With AM05, we obtain for low quartz (SiO2) a modulus of rigidity (Hill average) of 42.07 GPa, an aggregate Young's modulus Y (VRH) of 84.94 GPa, a C11 of 80.40 GPa, a C12 of -4.39 GPa and a C13 of 5.93 GPa. As measured, it has a shear modulus of 45 GPa (quartz, isotropic polycrystalline average), a Young's modulus of 76 GPa (quartz, single crystal, whisker, tensile along whisker axis), a C11 of 86.8 GPa (296 K, ultrasonic pulse-echo), a C12 of 7 GPa (experiment quoted from Kushibiki et al.) and a C13 of 11.9 GPa (α quartz, single crystal).
Calculations on BeLu2P2S in P-6m2 with GGA-PBE (remark: without LO-TO splitting) yield an ω_max(Γ) of 915 cm^-1.